Crystal & Space group & System & Functional & Remark & Result & lab value \\
\hline
Mo3PtTe5Se3 & Pm & - & rVV10 & - & crystallographic density Dx 7.514 g/cm^3; mean nearest-neighbour distance 2.667 angstrom; lattice parameter a 6.096 angstrom; cell length b 3.509 angstrom; c 14.04 angstrom; ∠(a, c) of the conventional cell 92.11 ° & - \\
TaNbB2 & Amm2 & - & DFT-PBEsol & - & wavenumber of the lowest-lying optical phonon at the Brillouin zone centre (negative if imaginary) 203.2 cm-1 & - \\
YBr & P-3m1 & 2D sheet, 3 layers & vdW-DF & - & work function Φ 4.4 eV & - \\
InAg & P-6m2 & Au_Ag, 1 in 18 & PW91 & - & D(E) averaged from about 0.4 eV below to about 0.4 eV above EF 0.337 states/eV per atom & - \\
(110) monoclinic In2Ge2O7 surface & - & 5.3 Å film & DFT-PBE & - & ionization energy 7.4 eV & - \\
NbLaO4 & I41/a & V_O^×, 24-atom cell & HSE06@PBE & - & calculated widest DOS gap near the Fermi level EF 3.687 eV; calculated electronic gap between occupied and empty levels 2.233 eV & NbLaO4 (C2/c): optical gap 4.35 eV (from a fit that allows for excitons, at an unstated temperature, by diffuse reflectance, on a powder) \\
ilmenite SnCdO3 & - & - & DFT-PBE & - & GH 41.31 GPa; E_Hill 111.9 GPa; second-order elastic constant C11 235.4 GPa; second-order elastic constant C12 120.2 GPa; second-order elastic constant C13 80.33 GPa; second-order elastic constant C33 160.5 GPa & - \\
(10-10) Ni2Ge surface & P63/mmc & 10.3 Å film & PET-OMat-S (machine-learned potential) & - & surface formation energy 1.6 J m⁻² & - \\
HfZnCu2Se4 & I-4 & Al_Zn, 1 in 4 & DFT-PBEsol & - & lattice parameter a 5.596 angstrom; c 11.46 angstrom; mean distance between the dopant and its 4 nearest neighbours 2.426 angstrom; lattice volume change on a per-atom basis 0.109 % & - \\
(100) CuSr2O2Br2 surface & I4/mmm & 8.0 Å film & DFT-PBE & - & work function Φ 5.3 eV & - \\
AlAs & - & Al_As^×, 32-atom cell, Al-rich & optB88-vdW & doubtful: it includes the strain energy of another functional's geometry & formation energy 2.5 eV & - \\
wurtzite ZnS & - & V_S^×, under -0.5% of biaxial strain in the (0001) plane, 36-atom cell, Zn-rich & PET-OMat-S (machine-learned potential) & - & formation energy 1.9 eV & - \\